Computed values

crystal; space group; case; functional; result; observed
WC; Fm-3m; -; WC; volume per atom 10.3 Å^3/atom; WC (P-6m2): volume = 10.38 Å³/atom (300 K, diffraction)
Cd1 Se5 Sn4; I4/mmm; -; PET-OMat-S (machine-learned potential); bulk modulus B 44 GPa; -
Cs1 O3 Rb1 Sn2; R-3m; -; HSE06 hybrid DFT; calculated energy band gap 1.83 eV; -
Be1 Se1 Te1 Zn1; Ima2; -; PET-OMAD-S (machine-learned potential); bulk modulus B 60 GPa; -
molybdenum monoarsenide (MoAs); P6_3/mmc; -; HSE06 hybrid DFT; "N(E) within ~0.4 eV of E_F 0.350 states/eV per atom; Voigt–Reuss–Hill shear modulus 137.0 GPa; Young's modulus (Voigt–Reuss–Hill average) 337.2 GPa; ν_VRH 0.231; isotropic aggregate V_P 6.597 km s⁻¹; transverse elastic wave velocity in the polycrystal 3.904 km s⁻¹"; -
H4CrO2Cl2; C2/m; spins up-up-down; OFR2; net magnetization 0.15 μB per atom; -
Co3 Mo1; I4/mmm; in the MoPt3 lattice; DFT (PBEsol); "N(E) within ~0.2 eV of E_F 1.506 states/eV per atom; average band velocity magnitude at E_F 2.072 10⁵ m/s; spin polarization ratio near the Fermi energy -41.03 %; maximum site-projected spin moment 1.378 μ_B"; -
Ba1 Cr1 Li2 O4; I-42m; -; r2SCAN meta-GGA; calculated energy band gap 1.66 eV; -